* TaSn2PtSe8 (P3m1), S substituting for Se (site 5 of 8), 1 in 32: r2SCAN+rVV10 a-axis length 3.710 angstrom, lattice parameter c 24.21 angstrom, average distance from the impurity site to the 3 nearest atoms 2.417 angstrom, volume change per atom -0.454 %
* tetragonal HfZr4CN4 (I4mm): r2SCAN a-axis length 3.252 angstrom, lattice parameter c 23.01 angstrom
* tetragonal MgMn2Rh3 (P4/mmm), Sn on the Mg site, 1/4 substitution: r2SCAN a-axis length 3.053 angstrom, lattice parameter c 9.207 angstrom, average distance from the impurity site to the 14 nearest atoms 2.861 angstrom, volume change per atom 1.294 %
* scheelite-type calcium molybdate (I41/a), Ba on the Ca site, 1/8 substitution: r2SCAN a-axis length 5.278 angstrom, lattice parameter c 11.56 angstrom, average distance from the impurity site to the 8 nearest atoms 2.646 angstrom, volume change per atom 3.625 %
* tetragonal Zr3Se2 (I4/mmm): r2SCAN a-axis length 3.627 angstrom, lattice parameter c 17.00 angstrom
* monoclinic Hg2Zn2S3Te (Pm), Br on the Te site (next to 3 Hg and 1 Zn), 1/4 substitution: r2SCAN a-axis length 7.127 angstrom, b-axis lattice constant 4.063 angstrom, lattice parameter c 13.71 angstrom, average distance from the impurity site to the 4 nearest atoms 2.834 angstrom, volume change per atom 0.029 %
* monoclinic Ti2Pd3 (C2/m): PBEsol a-axis length 4.683 angstrom, b-axis lattice constant 14.11 angstrom, lattice parameter c 4.563 angstrom
* Sn2S2SeTe (Pm): r2SCAN+D3(BJ) a-axis length 6.227 angstrom, b-axis lattice constant 3.826 angstrom, lattice parameter c 6.601 angstrom, density ρ 5.364 g/cm3, avg. NN distance rNN 2.672 angstrom, average distance from Sn to its 6 nearest neighbors 2.704 angstrom
* orthorhombic SrCuO2: r2SCAN a-axis length 3.597 angstrom, b-axis lattice constant 16.12 angstrom, lattice parameter c 3.932 angstrom; vs measured: a = 3.577, b = 16.342, c = 3.918 Å (orthorhombic zigzag-chain, single crystal, Cmcm setting, on the paper's own axes)
* A15 Nb3Ir, Al on the Nb site, 1/24 substitution: r2SCAN a-axis length 5.137 angstrom, average distance from the impurity site to the 14 nearest atoms 2.971 angstrom, volume change per atom -0.617 %
* tetragonal magnesium acetylide (MgC2) (P42/mnm), Au on the Mg site, 12.5% Au substitution: r2SCAN a-axis length 3.927 angstrom, lattice parameter c 4.998 angstrom, average distance from the impurity site to the 2 nearest atoms 2.023 angstrom, volume change per atom 0.794 %
* trigonal SrBi2O6 (P-31m), Zn on the Bi site, 1/6 substitution: r2SCAN a-axis length 5.533 angstrom, lattice parameter c 5.334 angstrom, average distance from the impurity site to the 6 nearest atoms 2.007 angstrom, volume change per atom -2.471 %
* triclinic Zn2Sn2As3Sb (P1): r2SCAN a-axis length 5.981 angstrom, b-axis lattice constant 5.986 angstrom, lattice parameter c 7.324 angstrom, density ρ 5.539 g/cm3, avg. NN distance rNN 2.529 angstrom, average distance from Zn to its 4 nearest neighbors 2.513 angstrom
* tetragonal La8SiGe5 (I-4), Pb on the Ge site (site 2 of 2), 1/10 substitution: r2SCAN a-axis length 9.439 angstrom, lattice parameter c 9.429 angstrom, average distance from the impurity site to the 8 nearest atoms 3.349 angstrom, volume change per atom 1.467 %
* rhombohedral InSbGeTe4 (R3m): r2SCAN+rVV10 a-axis length 4.257 angstrom, lattice parameter c 40.71 angstrom
* tetragonal Pt2Cu3 (P42/m), Au on the Pt site, 1/12 substitution: r2SCAN a-axis length 5.841 angstrom, lattice parameter c 3.858 angstrom, average distance from the impurity site to the 12 nearest atoms 2.714 angstrom, volume change per atom 0.493 %
* cubic Nb2MoRu (Fm-3m), Fe on the Mo site, 1/8 substitution: r2SCAN a-axis length 6.361 angstrom, average distance from the impurity site to the 8 nearest atoms 2.740 angstrom, volume change per atom -0.639 %
* Cd7S2Te5 (R3m): r2SCAN a-axis length 4.500 angstrom, lattice parameter c 77.28 angstrom
* tetragonal Nb3B2 (P4/mbm), Y on the Nb site (6-fold site), 1/18 substitution: r2SCAN a-axis length 6.244 angstrom, lattice parameter c 3.320 angstrom, average distance from the impurity site to the 6 nearest atoms 2.576 angstrom, volume change per atom 1.954 %
* Au5Zn4Ge (P4/mmm): PBEsol a-axis length 3.204 angstrom, lattice parameter c 15.40 angstrom, density ρ 13.85 g/cm3, avg. NN distance rNN 2.727 angstrom, shortest nearest-neighbor distance 2.712 angstrom
* orthorhombic Ta2Zn3Al3 (Pmmm), Ga on the Zn site (next to 4 Al, 4 Ta and 4 Zn), 1/12 substitution: r2SCAN a-axis length 3.932 angstrom, b-axis lattice constant 3.961 angstrom, lattice parameter c 7.758 angstrom, average distance from the impurity site to the 12 nearest atoms 2.790 angstrom, volume change per atom 0.213 %
* tetragonal Mg2Pt5Cu (I4/mmm): r2SCAN a-axis length 5.573 angstrom, lattice parameter c 7.637 angstrom
* BaPtGe (P213): r2SCAN a-axis length 6.791 angstrom; vs measured: a = 6.747 Å (diffraction)
* tetragonal Cu3AsSe4 (I-42m), vanadium on the Cu site (site 2 of 2), 6.67% V substitution: r2SCAN a-axis length 5.573 angstrom, lattice parameter c 11.23 angstrom, average distance from the impurity site to the 4 nearest atoms 2.299 angstrom, volume change per atom 1.835 %